| compound | symmetry | case | experiment | functional | remark | result |
|---|---|---|---|---|---|---|
| Hg2Cd4SeTe5 | P3m1 | - | - | PBEsol | - | atomic volume 33.4 Å³/atom |
| H2AlI5 | P1, triclinic | - | - | HSEsol | - | calculated energy band gap 4.54 eV |
| L10 CoPt | P4/mmm | -1% uniaxial strain along [001] | unstrained CoPt (P4/mmm): volume 13.34 Å³/atom (diffraction) | TM | - | atomic volume 13.0 Å³/atom |
| Ag2CdZrS4 (silver cadmium zirconium sulfide) | I-42m, tetragonal | biaxially strained by -0.5% in the (100) plane | - | r2SCAN | - | calculated energy band gap 1.62 eV |
| intermetallic BaAgInSn2 | Imm2, orthorhombic | - | - | PBEsol | without LO-TO splitting | highest phonon wavenumber at q = 0 (without LO–TO splitting) 163 cm^-1 |
| intermetallic Rh2Co3Ni | C2/m, monoclinic | - | - | TM | - | calculated energy band gap 0.00 eV |
| intermetallic W2NiAl3 | R-3m, rhombohedral | uniaxially strained by -3% along [0001] | - | PBEsol | - | atomic volume 13.3 Å³/atom |
| MgLu2SnO6 (magnesium lutetium tin oxide) | R-3, rhombohedral | - | - | PBEsol | - | bulk modulus 119 GPa |
| YInO3 (yttrium indium oxide) | Pnma, orthorhombic | +1.5% shear, axes [001] and [010] | - | r2SCAN | - | average nearest-neighbor distance 2.164 Å; shortest O nearest-neighbour distance 2.130 Å; distance from oxygen to the furthest atom in its first coordination sphere 2.313 Å |
| HfAgCuIn | F-43m | - | - | PBEsol | - | lowest zone-center optical phonon frequency (negative if imaginary) 120.1 cm^-1; electron MFP at 300 K 8.267 nm |
| intermetallic Hf4IrAg | P4/mmm, tetragonal | - | - | PET-MAD-S 1.6 (machine-learned potential) | - | ω_max(Γ) of the simulation cell 165.1 cm^-1 |
| Y2TiNbGe2 (yttrium titanium niobium germanide) | P-4m2, tetragonal | - | - | WC | - | density of states within about 0.2 eV of the Fermi energy 0.989 states/eV per atom; maximum local spin moment 0.000 μB |
| intermetallic TaNi | P4/mmm, tetragonal | - | - | AM05 | - | E_form -0.17 eV/atom |
| CdAu2Sn | Pm | - | - | HSE06 | - | calculated energy band gap 0.00 eV |
| Ag2AuCoO4 (silver gold cobalt oxide) | Pm, monoclinic | using the Na2AuCoO4 cell parameters | - | PBEsol | - | calculated energy band gap 0.16 eV |
| intermetallic Zr4Ta4ZnAu3 | I4mm, tetragonal | - | - | MACE-MPA-0 (machine-learned potential) | without LO-TO splitting | highest phonon wavenumber at q = 0 (without LO–TO splitting) 183 cm^-1 |